First-principles data

Be<sub>3</sub>H<sub>4</sub>ClF (P1, No. 1) | DD-r²SCANH | E<sub>g</sub>^dir − E<sub>g</sub> (DD-r2SCANH) 0.31 eV
Fe<sub>2</sub>LaP<sub>2</sub> (I4/mmm, No. 139) | DFT (PBE) | ΔH<sub>f</sub> -1.00 eV/atom
CoO (C2/m, No. 12) | r²SCAN+U | D<sub>calc</sub> 6.41 g cm⁻³ | energy relative to the most stable decomposition products 34 meV/atom [experiment: CoO (rock salt, Fm-3m): density = 6.44 g/cm³ (303 K, X-ray density)]
MoK<sub>2</sub>F<sub>6</sub> (P-3m1, No. 164) | r²SCAN+U | ΔH<sub>f</sub> -2.99 eV/atom
RuLiF<sub>6</sub> (R-3, No. 148) | DFT (PBE) | ΔH<sub>f</sub> -2.12 eV/atom
Bi2TcO5 (C2/m) | r2SCAN meta-GGA | D<sub>calc</sub> 8.39 g cm⁻³ | energy relative to the most stable decomposition products 21 meV/atom | cohesive energy (E<sub>coh</sub>) 4.55 eV/atom
IrAs<sub>2</sub> (Pa-3, No. 205) | DFT (PBE) | cell volume per atom 18.1 Å³ per atom [experiment: IrAs2 (P21/c): volume = 17.34 Å³/atom (diffraction)]
CsCaO<sub>3</sub>H<sub>3</sub> (R3c, No. 161) | r2SCAN meta-GGA | cell volume per atom 13.4 Å³ per atom